compound	symmetry	system	method	work function φ [eV]	measured
BaZnGa₃ intermetallic	#107	(110) facet	r²SCAN	3.05	-
Lu2IrIn	P4/mmm	(103) surface	r²SCAN	3.60	-
rhodium (Rh)	-	(110) facet	r2SCAN+rVV10	4.58	work function = 4.8 eV ((110) face)
Heusler Ni₂ZrIn	-	(110) facet, without spin polarization	r²SCAN	4.03	-
La₂Cu₂Ge₃ (lanthanum copper germanide)	#63	(041) facet	r²SCAN	2.85	-
SrCuGa intermetallic	#198	(201) facet	r2SCAN+rVV10	3.30	-
Zr₆ON	#148	(21̄1̄6) facet	r²SCAN	3.24	-
Fe4Al3Si	P-1	(1-10) surface	r²SCAN	4.58	-
tricopper arsenide (Cu₃As)	#221	(110) facet	r²SCAN	4.79	-
Sr₂InN (strontium indium nitride)	#63	(001) facet	r²SCAN	2.80	-
YHgCd2	Cmcm	(041) surface	r²SCAN	3.89	-
full-Heusler Ni₂NbGa	-	(110) facet, without spin polarization	r2SCAN+rVV10	4.45	-
Ho2Au2In	P4/mbm	(201) surface	r²SCAN	3.54	-
CuAsSe	#60	(001) facet	r²SCAN	5.15	-
Magnéli phase V₅O₉	#2	(102̄) facet	r²SCAN	4.97	-
AuSi	Cmcm	(110) surface	r2SCAN+rVV10	4.37	-